Computed values

Compound, Symmetry, Case, Method, Result, observed
ZrB12, Fm-3m, -1.2% biaxial strain in the (111) plane, DFT-r2SCAN, volume 8 Å³ per atom, "unstrained ZrB12 (Fm-3m): volume 7.82 Å³/atom (293 K, diffraction)"
Mn3Pt4Ni, Cmmm, -, SOGGA, density of states within about 0.4 eV of the Fermi level 0.902 states/eV per atom; largest spin moment on one atom 3.473 μB, -
monoclinic HfSnS4, C2/m, -1.5% isotropic strain within the (100) plane, r2SCAN+D3(BJ), calculated smallest direct gap 1.308 eV, -
MgZn5S4Se2, P3m1, -, DFT-PBEsol, mean electron mass 0.16 electron masses, -
tetragonal MgCdTe2, P-4m2, -, SevenNet-0 (machine-learned potential), elastic constant C44 14.50 GPa; Poisson's ratio (Hill average) 0.364; longitudinal speed of sound in a polycrystal 3.335 km/s; transverse speed of sound in a polycrystal 1.542 km/s; elastic Debye temperature 157.5 K, -
tetragonal GeSiO4, I4_1md, -, GW (G0W0@PBE), calculated band gap 5.7 eV, -
Au3Cu, Pm-3m, -, DFT (LDA), mean Fermi velocity 8.213 10⁵ m/s, -
VMnPt4Al2, P4mm, +1.5% shear strain between [100] and [001], PET-OMat-S (machine-learned potential), energy relative to the unstrained cell 0.825 meV/atom; shear stress 1.178 GPa, -